According to PBEsol, HfZrTi2N4 (space group P4mm, No. 99) has a calculated VBM–CBM gap of 0.00 eV.
According to optB88-vdW, ilmenite-type MgSnO3 has a calculated VBM–CBM gap of 2.73 eV. Measurements on MgSnO3 (phase not stated) find an optical gap of 3.38 eV (film, direct allowed, spray-deposited from 1:1 Mg:Sn solution, annealed at 500 C, Tauc plot).
At the HSE03 level, YPtSb (space group F-43m) shows a calculated VBM–CBM gap of 0.78 eV. In experiments on it, the band gap is 0.16 eV (high-temperature resistivity).
At the HSE06@PBE level, ZnO (space group F-43m) (+2.4% biaxial strain in the (001) plane) shows a calculated VBM–CBM gap of 2.34 eV. Experimentally, unstrained ZnO (zinc blende, F-43m) has a band gap of 3.27 eV.
According to r2SCAN, CaSn2Ge2 (space group P-3m1, No. 164) has a calculated VBM–CBM gap of 0.00 eV.
According to PBE, C15 CaPd2 (space group Fd-3m) has a calculated VBM–CBM gap of 0.00 eV.
According to PBE0@PBE, CsNaF2 (space group P4/mmm, No. 123) has a calculated VBM–CBM gap of 6.67 eV.
At the PBEsol level, W2IrAg (space group Pmm2, No. 25) shows a calculated VBM–CBM gap of 0.00 eV.
According to GFN1-xTB (tight binding), SiC (space group P3m1, No. 156) has a calculated VBM–CBM gap of 2.23 eV. Experiment gives SiC (4H, P63mc) a band gap of 3.26 eV (below 5 K).
According to PBE+SOC, ZrHfCN (space group P4/mmm) has a calculated VBM–CBM gap of 0.00 eV.
At the r2SCAN level, cristobalite-type BAsO4 ((001) plane strained biaxially by +1.5%) shows a calculated VBM–CBM gap of 5.34 eV.
At the PBEsol level, tetragonal ZnF2 (biaxially strained by +3% in the (001) plane, cell otherwise fixed) shows a calculated VBM–CBM gap of 3.34 eV. In the lab, unstrained ZnF2 (P42/mnm) shows a band gap of 7.0 eV.
At the revPBE level, rock-salt NaBr (space group Fm-3m) shows a calculated VBM–CBM gap of 4.40 eV. In the lab, it shows a band gap of 7.1 eV.
According to HSE06, SnSi3 (space group P-4m2, No. 115) (uniaxially strained by -2.4% along [100], zero transverse strain) has a calculated VBM–CBM gap of 0.53 eV.
At the mBJ level, BaMg2Sb2 (space group P-3m1) (-0.8% biaxial strain in the (0001) plane) shows a calculated VBM–CBM gap of 1.31 eV.
According to GFN1-xTB (tight binding), β-AgI (space group P63mc) (at 1 GPa) has a calculated VBM–CBM gap of 2.67 eV. Measurements on AgI (P63mc) at ambient pressure find a band gap of 2.8 eV.